First-principles data

HfVF6 in Fm-3m by DFT-HSE06 -> calculated widest gap in the density of states around EF 3.806 eV, calculated energy of the lowest unoccupied state relative to the highest occupied state 3.806 eV, largest atomic spin magnetic moment 2.714 μ_B
monoclinic InCrGaF6 in C2, No. 5, neutral interstitial Ga, 27-atom host supercell by DFT-PBEsol -> calculated widest gap in the density of states around EF 0.307 eV, calculated energy of the lowest unoccupied state relative to the highest occupied state 0.307 eV
monoclinic Mg3CdZn2Se6 in Cm, No. 8 by DFT (LDA) -> calculated widest gap in the density of states around EF 1.230 eV, calculated energy of the lowest unoccupied state relative to the highest occupied state 1.230 eV
rhombohedral Ba2LaTaO6 in R-3, No. 148, Zr-for-Ba substitution, 1 out of 8 by RS-DDH -> calculated widest gap in the density of states around EF 3.689 eV, calculated energy of the lowest unoccupied state relative to the highest occupied state 2.088 eV
monoclinic Mo2S3Te in P2/m, No. 10, neutral interstitial S, 24-atom host supercell by HSE06+D3(BJ) (remark: doubtful: the cell, or its vacuum, may be too small for this result) -> calculated widest gap in the density of states around EF 0.419 eV, calculated energy of the lowest unoccupied state relative to the highest occupied state 0.419 eV
tetragonal In4Ga3N7 in I-4m2, No. 119, C-for-N substitution (site 1 of 4), with 7.14% carbon by DFT-HSE06 -> calculated widest gap in the density of states around EF 0.331 eV, calculated energy of the lowest unoccupied state relative to the highest occupied state 0.000 eV
alpha-Ga2O3 in R-3c, Ti substituting for Ga, 1 in 16 by DFT-PBEsol (remark: doubtful: the moment doesn't fit the electron count, so bands are partly filled on this k-mesh) -> calculated widest gap in the density of states around EF 2.831 eV, calculated energy of the lowest unoccupied state relative to the highest occupied state 0.000 eV; vs lab value: undoped Ga2O3 (α, corundum, R-3c): band gap = 5.1 eV
orthorhombic MgCd3O4 in Cmmm, No. 65, neutral Mg monovacancy, 32-atom host supercell by DFT-HSE06 (remark: doubtful) -> calculated widest gap in the density of states around EF 1.391 eV, total spin magnetic moment of the cell 2 μ_B
cinnabar-type HgTe by PBEsol+D3 -> calculated widest gap in the density of states around EF 0.638 eV, calculated energy of the lowest unoccupied state relative to the highest occupied state 0.638 eV; vs lab value: HgTe (zincblende, F-43m): band gap = 0.0 eV (298 K, zero-gap, direct)
orthorhombic KAgCO3 in Ibca, No. 73 by DFT-HSE06 -> calculated widest gap in the density of states around EF 3.830 eV, calculated energy of the lowest unoccupied state relative to the highest occupied state 3.830 eV
tetragonal MgCdHg2S4 in I-42m, No. 121, Tl-for-Cd substitution, 1 out of 8 by HISS -> calculated widest gap in the density of states around EF 1.403 eV, largest atomic spin magnetic moment 0.169 μ_B
trigonal YSc4InN6 in P3m1, No. 156, neutral N monovacancy (site 1 of 6), 36-atom host supercell by r²SCAN+D3(BJ)-ATM -> calculated widest gap in the density of states around EF 0.712 eV, calculated energy of the lowest unoccupied state relative to the highest occupied state 0.000 eV
PtS in P42/m, B substituting for Pt (site 1 of 3), 1 in 16 by DSH -> calculated widest gap in the density of states around EF 0.611 eV, calculated energy of the lowest unoccupied state relative to the highest occupied state 0.213 eV, total spin magnetic moment of the cell 1 μ_B, largest atomic spin magnetic moment 0.380 μ_B; vs lab value: undoped PtS (P42/mmc): band gap = 1.4 eV (powder, diffuse reflectance)
tetragonal Li2CuAsS4 in I-42m, No. 121, Cl-for-S substitution, 1 out of 20 by DFT-HSE06 -> calculated widest gap in the density of states around EF 0.925 eV, calculated energy of the lowest unoccupied state relative to the highest occupied state 0.925 eV, total spin magnetic moment of the cell 1 μ_B, largest atomic spin magnetic moment 0.189 μ_B
orthorhombic Al2MnWO8 in Cmmm, No. 65, neutral O monovacancy (next to 1 Al, 1 Mn and 1 W), 48-atom host supercell by DFT-HSE06 (remark: doubtful) -> calculated widest gap in the density of states around EF 1.425 eV
Sc2In2GaN5 in Immm, neutral Ga-on-Sc antisite, 30-atom cell by DFT-HSE06 -> calculated widest gap in the density of states around EF 2.036 eV, calculated energy of the lowest unoccupied state relative to the highest occupied state 2.036 eV
NaLi2MoF6 in R-3 by DFT-HSE06 -> calculated widest gap in the density of states around EF 4.541 eV, calculated energy of the lowest unoccupied state relative to the highest occupied state 4.541 eV, largest atomic spin magnetic moment 2.008 μ_B
trigonal Hf2ZrS3Se3 in P31m, No. 157, neutral Se monovacancy, 27-atom host supercell by DFT (LDA) -> calculated widest gap in the density of states around EF 0.964 eV, calculated energy of the lowest unoccupied state relative to the highest occupied state 0.000 eV
orthorhombic In4P3Sb in Pmm2, No. 25 by DFT-r2SCAN -> calculated widest gap in the density of states around EF 0.275 eV, calculated energy of the lowest unoccupied state relative to the highest occupied state 0.275 eV
monoclinic Ga2S3 in Cc, No. 9, Pb-for-Ga substitution (site 2 of 2), 1 out of 12 by DFT-HSE06 -> calculated widest gap in the density of states around EF 1.384 eV, calculated energy of the lowest unoccupied state relative to the highest occupied state 0.705 eV, total spin magnetic moment of the cell 1 μ_B, largest atomic spin magnetic moment 0.252 μ_B; vs lab value: undoped Ga2S3 (monoclinic, Cc): band gap = 3.05 eV (single crystal, 300 K, thermoreflectance)
monoclinic Ba6PtS5 in C2/m, No. 12, neutral S monovacancy (site 3 of 3), 36-atom host supercell by DSH -> calculated widest gap in the density of states around EF 2.773 eV
tetragonal CsK2PdF5 in P4/mbm, No. 127, neutral antisite Cs on the K sublattice, 36-atom host supercell by DFT-r2SCAN -> calculated widest gap in the density of states around EF 2.727 eV, calculated energy of the lowest unoccupied state relative to the highest occupied state 2.727 eV
CuGaO2 in Pna21, S substituting for O (site 2 of 2), 1 in 16 by GW (G0W0@r²SCAN) -> calculated widest gap in the density of states around EF 1.022 eV, calculated energy of the lowest unoccupied state relative to the highest occupied state 1.022 eV; vs lab value: CuGaO2 (Pna21): optical gap = 1.47 eV (at an unstated temperature, by diffuse reflectance, on a powder)
monoclinic Y2Sc3In3N8 in C2/m, No. 12, Pb-for-Y substitution, 1 out of 4 by DFT-r2SCAN -> calculated widest gap in the density of states around EF 1.349 eV, calculated energy of the lowest unoccupied state relative to the highest occupied state 0.000 eV
monoclinic SnGe5Se3Te3 in Cm, No. 8, neutral Ge monovacancy (site 1 of 5), 36-atom host supercell by DFT-PBEsol -> calculated widest gap in the density of states around EF 0.287 eV, calculated energy of the lowest unoccupied state relative to the highest occupied state 0.000 eV
monoclinic WCl3Br in C2/m, No. 12, Se-for-Br substitution, 1 out of 6 by HISS (remark: doubtful) -> calculated widest gap in the density of states around EF 1.218 eV, total spin magnetic moment of the cell 1 μ_B
rhombohedral Sr2TlSbO6 in R-3, No. 148, neutral Sr monovacancy, 30-atom host supercell by DFT-HSE06 -> calculated widest gap in the density of states around EF 1.142 eV, calculated energy of the lowest unoccupied state relative to the highest occupied state 0.000 eV, total spin magnetic moment of the cell 2 μ_B, largest atomic spin magnetic moment 0.339 μ_B
rhombohedral ScCuO2, Hf-for-Sc substitution, 1 out of 13 by DFT-HSE06 -> calculated widest gap in the density of states around EF 3.557 eV, calculated energy of the lowest unoccupied state relative to the highest occupied state 0.000 eV; vs lab value: undoped ScCuO2 (3-layer polytype, R-3m): optical gap = 3.88 eV (powder, UV-vis absorption spectra)
trigonal Mg2CdZnO4 in P3m1, No. 156 by BLYP -> calculated widest gap in the density of states around EF 0.966 eV, calculated energy of the lowest unoccupied state relative to the highest occupied state 0.966 eV
trigonal KAgRuCl6 in P312, No. 149, neutral interstitial K, 27-atom host supercell by DFT-HSE06 (remark: doubtful: the cells may be in different spin or electronic states, so their differences needn't come from the stated change) -> calculated widest gap in the density of states around EF 1.054 eV
chalcopyrite ZnSiN2, Al-for-Zn substitution, 1 out of 8 by r²SCAN+D3(BJ)-ATM -> calculated widest gap in the density of states around EF 3.616 eV, calculated energy of the lowest unoccupied state relative to the highest occupied state 0.000 eV
rhombohedral Pb6SnS7 in R-3, No. 148 by DFT-HSE06 -> calculated widest gap in the density of states around EF 0.647 eV, calculated energy of the lowest unoccupied state relative to the highest occupied state 0.647 eV